Crystal  Space group  System  Functional  Remark  Result  experiment
Co4NiCu3  R-3m  +0.5% biaxial strain in the (10-10) plane  GGA-PBEsol  -  electronic DOS in a window of about ±0.2 eV centered on the Fermi energy 1.075 states/eV per atom; spin polarization P close to the Fermi level -71.96 %; highest spin moment of any atom 1.610 Bohr magnetons; energy relative to the unstrained structure 0.522 meV per atom; ⟨σ∥⟩ (tension positive) 1.689 GPa  -
CoPt6In  #123  -  GGA-PBEsol  not the ground state  electronic DOS in a window of about ±0.2 eV centered on the Fermi energy 1.159 states/eV per atom; spin polarization P close to the Fermi level -24.72 %; Hill-averaged shear modulus GH 74.93 GPa; aggregate Young's modulus Y (VRH) 203.9 GPa; elastic constant C11 320.1 GPa; elastic constant C12 214.8 GPa  -
Fe2Ni7  #162  -  OFR2  -  electronic DOS in a window of about ±0.2 eV centered on the Fermi energy 0.897 states/eV per atom; spin polarization P close to the Fermi level -66.61 %; highest spin moment of any atom 2.706 Bohr magnetons  -
ZrNb2Mn  #123  ε = +4.5% along [110], all other strain components zero  GGA-PBEsol  -  electronic DOS in a window of about ±0.2 eV centered on the Fermi energy 0.991 states/eV per atom; average Fermi velocity 3.535 10⁵ m/s; energy relative to the unstrained structure 19.76 meV per atom; uniaxial stress (tension positive) 8.513 GPa  -
Ir3Fe3Cu2  #65  (001) biaxial strain, ε = -3.6%  GGA-PBEsol  -  electronic DOS in a window of about ±0.2 eV centered on the Fermi energy 0.938 states/eV per atom; spin polarization P close to the Fermi level 0.95 %; highest spin moment of any atom 2.525 Bohr magnetons; energy relative to the unstrained structure 38.75 meV per atom; ⟨σ∥⟩ (tension positive) -15.01 GPa  -
MoP2  #36  (001) biaxial strain, ε = +0.8%  HSE  -  electronic DOS in a window of about ±0.2 eV centered on the Fermi energy 0.122 states/eV per atom; energy relative to the unstrained structure 2.455 meV per atom; ⟨σ∥⟩ (tension positive) 3.324 GPa  -
Ba2PdNiSb2  P-6m2  +1.2% biaxial strain in the (0001) plane  HISS  doubtful: the cells may be in different spin or electronic states, so their differences needn't come from the stated change  electronic DOS in a window of about ±0.2 eV centered on the Fermi energy 0.362 states/eV per atom; spin polarization P close to the Fermi level -48.16 %; highest spin moment of any atom 0.936 Bohr magnetons; energy relative to the unstrained structure -8.231 meV per atom; ⟨σ∥⟩ (tension positive) 0.205 GPa  -
V3N  #187  -  DFT-LDA  -  electronic DOS in a window of about ±0.2 eV centered on the Fermi energy 1.076 states/eV per atom; average Fermi velocity 2.307 10⁵ m/s  -
Au4Ag2In3  #12  -  GGA-PBEsol  -  electronic DOS in a window of about ±0.2 eV centered on the Fermi energy 0.293 states/eV per atom; Hill-averaged shear modulus GH 20.25 GPa; aggregate Young's modulus Y (VRH) 56.72 GPa; Poisson's ratio (Hill) 0.401; longitudinal wave speed cL in a polycrystal 3.052 km s⁻¹; transverse sound velocity vt of the polycrystalline aggregate 1.242 km s⁻¹  -
Ta2Ir  #139  ε = +2% along [001], all other strain components zero  DFT-LDA  -  electronic DOS in a window of about ±0.2 eV centered on the Fermi energy 0.942 states/eV per atom; average Fermi velocity 3.849 10⁵ m/s  -
Cu2Sb-type MnAlGe  -  (001) biaxial strain, ε = -2.25%  HISS  -  electronic DOS in a window of about ±0.2 eV centered on the Fermi energy 0.295 states/eV per atom; spin polarization P close to the Fermi level -37.74 %; highest spin moment of any atom 3.471 Bohr magnetons  unstrained MnAlGe (P4/nmm): ordered moment 1.4 μB (powder, for Mn, neutron diffraction)
VNiGe  P4/nmm  -  MS-PBEl  -  electronic DOS in a window of about ±0.2 eV centered on the Fermi energy 0.966 states/eV per atom  -
V4CrFe3  #123  -  r²SCAN  doubtful  electronic DOS in a window of about ±0.2 eV centered on the Fermi energy 0.806 states/eV per atom; spin polarization P close to the Fermi level 29.36 %; highest spin moment of any atom 1.930 Bohr magnetons  -
SrMg4Ge3  #123  -  GGA-PBEsol  -  electronic DOS in a window of about ±0.2 eV centered on the Fermi energy 0.197 states/eV per atom; Hill-averaged shear modulus GH 37.10 GPa; aggregate Young's modulus Y (VRH) 89.56 GPa; elastic constant C11 101.8 GPa; elastic constant C12 20.96 GPa; elastic constant C13 28.52 GPa  -
Pd2PtC2  C2  on the lattice of Pd2PtB2  GGA-PBEsol  -  electronic DOS in a window of about ±0.2 eV centered on the Fermi energy 0.416 states/eV per atom  -
WZr2S4Se2  #187  -  optPBE-vdW  -  electronic DOS in a window of about ±0.2 eV centered on the Fermi energy 0.403 states/eV per atom  -
TiCuB  P-3m1  -  GGA-PBEsol  -  electronic DOS in a window of about ±0.2 eV centered on the Fermi energy 0.473 states/eV per atom  -
CrRu2Rh6  #12  -  GGA-PBEsol  -  electronic DOS in a window of about ±0.2 eV centered on the Fermi energy 1.101 states/eV per atom; Hill-averaged shear modulus GH 156.3 GPa; aggregate Young's modulus Y (VRH) 400.1 GPa; Poisson's ratio (Hill) 0.280; longitudinal wave speed cL in a polycrystal 6.490 km s⁻¹; transverse sound velocity vt of the polycrystalline aggregate 3.587 km s⁻¹  -
VCu5  #65  in the unit cell of VNi5  N12  -  electronic DOS in a window of about ±0.2 eV centered on the Fermi energy 0.765 states/eV per atom; spin polarization P close to the Fermi level 15.46 %; highest spin moment of any atom 1.374 Bohr magnetons  -
Te  Pm-3m  at 3 GPa  PBEsol+D3(BJ)  -  electronic DOS in a window of about ±0.2 eV centered on the Fermi energy 0.489 states/eV per atom; average Fermi velocity 17.19 10⁵ m/s  -
ZrTaCr2C4  R-3m  -  GGA-PBEsol  -  electronic DOS in a window of about ±0.2 eV centered on the Fermi energy 0.692 states/eV per atom; spin polarization P close to the Fermi level 45.91 %; highest spin moment of any atom 1.545 Bohr magnetons  -
RuO2  P42/mnm  +1.5% shear strain between [110] and [001]  GGA-PBEsol  -  electronic DOS in a window of about ±0.2 eV centered on the Fermi energy 0.589 states/eV per atom; energy relative to the unstrained structure 0.827 meV per atom; shear stress σs 1.725 GPa  -
Ni2Ge  #129  -  DFT-LDA  -  electronic DOS in a window of about ±0.2 eV centered on the Fermi energy 0.266 states/eV per atom  -
Fe2AlB2 MAB phase  -  (001) biaxial strain, ε = +1.6%  r²SCAN  -  electronic DOS in a window of about ±0.2 eV centered on the Fermi energy 0.191 states/eV per atom; spin polarization P close to the Fermi level 24.21 %; highest spin moment of any atom 1.566 Bohr magnetons  unstrained Fe2AlB2 (Cmmm): ordered moment 1.19 μB (powder, for Fe, 2 K, saturation magnetization per Fe atom)